crystal, symmetry, theory, result, experimental value
Na3TlI4, Pm-3m, HSE06, calculated direct band gap 2.54 eV, -
RhF2, "P2_1/c, no. 14", r2SCAN, calculated direct band gap 0.89 eV, -
chalcopyrite CuInS2, -, HSE06, calculated direct band gap 1.29 eV; density 4.67 g/cm³; energy above the lowest-energy combination of other phases -80 meV/atom, "band gap = 1.55 eV (chalcopyrite), density = 4.71 g/cm³ (chalcopyrite)"
SnAs2O7, "C2/c, no. 15", HSE06, calculated direct band gap 4.71 eV, -
tetragonal PbTiO3, P4mm, HSE06, calculated direct band gap 3.57 eV, -
SrLuCuSe3, "Cmcm, no. 63", HSE06, calculated direct band gap 2.17 eV, -
Sr2WO5, "Pnma, no. 62", r2SCAN, calculated direct band gap 3.35 eV, "Sr2WO5 (Pna21): band gap = 4.0 eV (powder, UV-vis diffuse reflectance)"
TlSbO3, "P-31c, no. 163", HSE06, calculated direct band gap 3.27 eV, -
Mg8Os3SnH18, "Pm-3m, no. 221", HSE06, calculated direct band gap 3.36 eV, -
Ruddlesden-Popper Ba2SnO4, -, HSE06, calculated direct band gap 4.72 eV, -
SrPaF7, "P2_1/m, no. 11", r2SCAN, calculated direct band gap 5.02 eV, -
TaON, I41md, r2SCAN, calculated direct band gap 2.35 eV, "TaON (C2/m): smallest direct gap = 2.59 eV (powder, optical)"
WO3, "P2_1/c, no. 14", HSE06, calculated direct band gap 3.25 eV, "WO3 (monoclinic, P21/c): band gap = 2.8 eV"
wurtzite AlAs, -, HSE06, calculated direct band gap 2.56 eV, "AlAs (zincblende, F-43m): smallest direct gap = 3.03 eV (300 K, excitonic gap, high impurity content, photoluminescence)"
MgSn(BO3)2, "R-3, no. 148", HSE06, calculated direct band gap 5.93 eV, -
PbTh(PO4)2, "I-4m2, no. 119", r2SCAN, calculated direct band gap 4.49 eV, -